Computed values

TaW2VO8 (Cmm2) was studied in r2SCAN, where its formation energy equals -2.42 eV/atom.

CdSr3F8 (Pm-3m) was studied in PBEsol (remark: doubtful: it includes the strain energy of another functional's geometry), where its formation energy equals -3.49 eV/atom.

MnCdO2 (R-3m) was studied in PBE, where its formation energy equals -1.07 eV/atom.

cubic perovskite CdTiO3 (Pm-3m) was studied in r2SCAN, where its formation energy equals -2.38 eV/atom. In experiments on CdTiO3 (α), the formation enthalpy is -294.42 kcal/mol (298 K).

HgS (P63mc) (P63mc (form 2) before relaxation) was studied in MACE-MPA-0 (machine-learned potential), where its formation energy equals -0.13 eV/atom. As measured, HgS (α (cinnabar), P3121) has a formation enthalpy of -58.2 kJ/mol (298 K).

ZrTiO4 (P-4m2) was studied in PBE, where its formation energy equals -3.11 eV/atom. Experimentally, ZrTiO4 (orthorhombic alpha-PbO2 type, disordered, Pbcn) has a formation enthalpy of -2015 kJ/mol (powder, 298 K, oxide-melt solution calorimetry with tabulated oxide enthalpies).

Al5GaN6 (Cm) was studied in PBEsol (remark: doubtful: it includes the strain energy of another functional's geometry), where its formation energy equals -1.34 eV/atom.

Within revPBE, Ni8CoFe2Cr (P4/mmm) (remark: doubtful: it includes the strain energy of another functional's geometry) is found to have a formation energy of -0.04 eV/atom.

Within LDA, ZrCa3CAs2 (P-6m2) (remark: doubtful: it includes the strain energy of another functional's geometry) is found to have a formation energy of -0.54 eV/atom.

SnSi5C6 (P3m1) was studied in PBEsol, where its formation energy equals 0.00 eV/atom.

Within LDA, TaNbBi2 (Pc) (remark: doubtful: it includes the strain energy of another functional's geometry) is found to have a formation energy of 0.33 eV/atom.

Within MACE-MPA-0 (machine-learned potential), ordered Hf1.5Zr0.5NbN3 (P-3m1) is found to have a formation energy of -1.55 eV/atom.

ordered In0.5Ga0.5SnO3 (R3) was studied in PBE (remark: doubtful: it includes the strain energy of another functional's geometry), where its formation energy equals -1.32 eV/atom.

Within PBEsol, MoW2O9 (Cmmm) is found to have a formation energy of -2.11 eV/atom.

In3Cu5O4 (Pm) was studied in PBE, where its formation energy equals -0.43 eV/atom.

ordered In0.5Ga0.5S (P-6m2) was studied in PBE+D3(BJ), where its formation energy equals -0.63 eV/atom.

Al3FeLa2 (R-3m) was studied in PBE, where its formation energy equals -0.33 eV/atom.

Sn2AgAu (Imm2) was studied in PBEsol (remark: doubtful: it includes the strain energy of another functional's geometry), where its formation energy equals -0.11 eV/atom.

HfGeSi4N8 (Pm) was studied in PET-MAD-S 1.6 (machine-learned potential), where its formation energy equals -1.10 eV/atom.

TlBiSe2 (R-3m) was studied in PBEsol, where its formation energy equals -0.41 eV/atom.

Within PET-OMat-S (machine-learned potential), Ga2AlAs3 (P3m1) is found to have a formation energy of -0.38 eV/atom.

Within BLYP, Co6WTi (P4/mmm) (remark: doubtful: it includes the strain energy of another functional's geometry) is found to have a formation energy of -0.13 eV/atom.

Within PBE, CoKO4 (I41/a) is found to have a formation energy of -0.71 eV/atom.

ZrSi3O8 (C222) was studied in SevenNet-l3i5+D3(BJ) (machine-learned potential), where its formation energy equals -2.66 eV/atom.

Within PET-OMat-S (machine-learned potential), CoIr2Ru2 (R3m) is found to have a formation energy of 0.06 eV/atom.

Within PBE, TiNbCo6 (P4/mmm) is found to have a formation energy of -0.22 eV/atom.

MoTi2N3 (Immm) was studied in MACE-MPA-0 (machine-learned potential), where its formation energy equals -1.28 eV/atom.

PtWS4 (P2/m) was studied in r2SCAN (remark: doubtful: it includes the strain energy of another functional's geometry), where its formation energy equals -0.39 eV/atom.

Within r2SCAN, NiMnP (P-62m) (remark: doubtful: it includes the strain energy of another functional's geometry) is found to have a formation energy of -0.62 eV/atom.

HfMo2N3 (C2/m) (C2/m order with 50% unlike pairs) was studied in PBE, where its formation energy equals -0.78 eV/atom.

Within r2SCAN, ordered PbS0.5Se0.5 (P4/nmm) (remark: doubtful: it includes the strain energy of another functional's geometry) is found to have a formation energy of -0.67 eV/atom.

InBP2 (P3m1) was studied in PBE, where its formation energy equals 0.16 eV/atom.